Task: estimate the GGA-PBEsol result for orthorhombic MgLaPtIn$_{3}$ in Pmma.
Answer: formation energy from the elements -0.63 eV atom⁻¹

Task: estimate the r²SCAN result for orthorhombic Ti$_{2}$Cu$_{3}$Ni in Cmmm.
Answer: density of states within about 0.2 eV of the Fermi energy 1.034 states/eV per atom, arithmetic mean of the Voigt and Reuss shear moduli 37.85 GPa, isotropic Young's modulus in the Voigt–Reuss–Hill (VRH) scheme 104.6 GPa, ν (Hill average) 0.382, polycrystalline longitudinal sound velocity 5.186 km/s and transverse sound velocity v$_{t}$ of the polycrystalline aggregate 2.264 km/s

Q: What does SevenNet-0 (machine-learned potential) give for rhombohedral PbRhF$_{6}$ in R$\bar{3}$m?
A: The volume per atom is 13.9 Å³ per atom.

Q: What does r2SCANh give for MgCd2Hg2Te5 in I-4m2 (+2% uniaxial strain along [001])?
A: The theoretical band-gap energy is 1.02 eV.

Q: What does SOGGA give for orthorhombic BaAu$_{2}$ in Cmmm?
A: The volume per atom is 26.6 Å³ per atom.
Experiment gives BaAu2 (P6/mmm) a volume of 27.44 Å³/atom (diffraction).

Q: What does HSE give for Magnéli phase Ti$_{9}$O$_{17}$ (+2% biaxial strain in the (010) plane)?
A: The density of states within about 0.4 eV of the Fermi energy is 0.248 states/eV per atom, the energy difference ΔE with respect to the unstrained lattice is 9.529 meV per atom and the average in-plane stress (σ$_{xx}$ + σ$_{yy}$)/2 (tensile > 0) is 6.836 GPa.

Q: What does GGA-PBEsol give for monoclinic Gd$_{4}$GeAsSe$_{2}$ in P2/m?
A: The formation energy from the elements is -1.63 eV atom⁻¹.

Q: What does MS0 give for CsAgS3 in C2/c (remark: doubtful: it includes the strain energy of another functional's geometry)?
A: The formation energy from the elements is -0.51 eV atom⁻¹.